Simulation summary

At the DFT (PBEsol) level, the strontium cadmium silicide SrCd₂Si₂ (P3̄m1) (remark: doubtful) shows an in-plane Drude plasma frequency of 4.515 eV, a bare c-axis plasma frequency ωp,c of 4.277 eV and a c-axis resistivity scaling figure of merit (ρ0λ) of 16.02 10⁻¹⁶ Ω m².

At the DFT (PBEsol) level, cubic SrTiO3 (Pm-3m) shows an atomic volume of 11.9 Å3/atom. In the lab, it shows a volume of 11.91 Å³/atom (diffraction).

According to DFT (PBE), Pb2TiTaO6 (P4/mmm) (+0.5% uniaxial strain along [100]) (remark: doubtful) has a highest spin moment of any atom of 0.462 Bohr magnetons.

According to r2SCAN+rVV10, the calcium sodium oxide CaNaO₂ (P4/mmm) has a calculated VBM–CBM gap of 0.00 eV.

At the PET-OMAD-S (machine-learned potential) level, tetragonal ZrOS (P4/nmm) (-3% axial strain along [110] at fixed cross-section) shows a lowest optical-branch frequency at the BZ center (negative for an imaginary mode) of 165.0 cm⁻¹.

According to PET-MAD-S 1.6 (machine-learned potential), the tantalum tungsten titanium carbide Ta₄WTi₂C₇ (Cm) has an enthalpy of formation of -0.73 eV per atom.

At the DFT (PBEsol) level, α-Nb₂C (Pnma) (under uniaxial strain of +0.8% in the [010] direction) shows a longest Nb–X distance (X = first-shell neighbor) of 2.213 Å and a strain averaged over the two transverse directions of -0.199 %.

According to RPBE, MoCoZn2 (P4/mmm) (+2.25% shear strain between [001] and [110]) has a magnetization M of 0.43 Bohr magnetons per atom.

According to DFT-LDA, the rubidium vanadium chromium oxide RbVCrO₆ (Imma) (P = 4 GPa) has an a of 6.729 Å, a unit-cell parameter b of 6.810 Å, a cell length c of 9.588 Å, a ρ of 4.299 g/cm³, a ⟨dNN⟩ of 1.910 Å and a shortest center-to-vertex distance in the O coordination polyhedron of 1.767 Å.

According to rigid-ion Morse (force field), the zinc oxide ZnO (P4₂/mnm) has an elastic tensor component C44 of 34.83 GPa, a νH of 0.401, a longitudinal wave velocity of the polycrystalline aggregate of 5.631 km s⁻¹, a transverse wave speed cT in a polycrystalline solid of 2.285 km s⁻¹ and a θD from the mean sound velocity of 335.1 K. Experiment gives ZnO (P63mc) a Poisson's ratio of 0.36 (polycrystal, 298 K), a longitudinal speed of sound of 6350 m/s, or 6.35 km/s and a transverse speed of sound of 2945 m/s (single crystal, thickness shear mode). Experiment gives ZnO (wurtzite, P63mc) a Debye temperature of 416 K (calorimetric, low-temperature limit).

According to DFT-LDA, a sheet of Si₃H (biaxial strain ε∥ = +2%) has an electron affinity χ of 4.14 eV.

At the DFT (PBE) level, ScBN2 (P3m1) (at 4 GPa) shows an atomic volume of 10.0 Å3/atom.

According to DFT (r2SCAN), a sheet of hafnium selenide HfSe₂ has an electron affinity χ of 4.90 eV.

According to SCAN, rock-salt KBr (Fm-3m) has an electron band mass of 0.39 m₀. When it is measured, the electron mass is 0.71 m_e (rock salt, polaron mass).

At the DFT (PBE) level, Al₂AsSb (R3m) shows a bulk elastic modulus of 56 GPa.

According to PET-MAD-S 1.6 (machine-learned potential), wurtzite InSb has an elastic tensor component C44 of 16.47 GPa, a νH of 0.298, an empirical Vickers hardness estimate of 3.078 GPa, a longitudinal wave velocity of the polycrystalline aggregate of 3.551 km s⁻¹, a transverse wave speed cT in a polycrystalline solid of 1.905 km s⁻¹ and a θD from the mean sound velocity of 193.7 K. Experimentally, InSb (F-43m) has a Poisson's ratio of 0.298 (isotropic average of measured elastic constants), a longitudinal speed of sound of 3.8 km/s and a transverse speed of sound of 1.91 km/s (293 K). Experimentally, InSb (sphalerite, F-43m) has a Vickers hardness of 2.2 GPa (50 g load). Experimentally, InSb (zincblende, F-43m) has a Debye temperature of 200 K (0 K).